Calculations on Bi8Se9 [R-3m] with GFN1-xTB (tight binding) yield a volume of 26.4 Å³ per atom.
Calculations on Ru2Rh [C2/c] (-1.2% uniaxial strain along [001]) with PET-OMat-S (machine-learned potential) yield a volume of 13.8 Å³ per atom.
Calculations on Ni2Ag3Cu2Ga [Pmmm] (at 3 GPa) with PBE yield a volume of 13.9 Å³ per atom.
Calculations on MgCuP [Pnma] with PBEsol yield a volume of 14.5 Å³ per atom.
Calculations on KLiSnN2 [P-4m2] with r2SCAN yield a volume of 17.1 Å³ per atom.
Calculations on Hg2Zn2S3Se [P3m1] (-1.2% biaxial strain in the (11-20) plane) with LDA yield a volume of 22.4 Å³ per atom.
Calculations on L12 Ni3Fe [Pm-3m] with PBEsol yield a volume of 10.6 Å³ per atom. Experiment gives Ni3Fe (Pm-3m) a volume of 11.14 Å³/atom (diffraction).
Calculations on V3BiO4F6 [I4/mmm] with PBE+U yield a volume of 10.3 Å³ per atom.
With EAM (force field), we obtain for WMo3 [P4/mmm] a volume of 15.8 Å³ per atom.
Calculations on Cu3Au-type MnPt3 with r2SCAN+rVV10 yield a volume of 14.8 Å³ per atom. In experiments on it, the volume is 14.80 Å³/atom (diffraction).
Calculations on Pd2PSb2Cl [P2_1] with PBEsol yield a volume of 20.0 Å³ per atom.
With PBE+U, we obtain for Y3FeO6 [Cmc2_1] a volume of 13.6 Å³ per atom.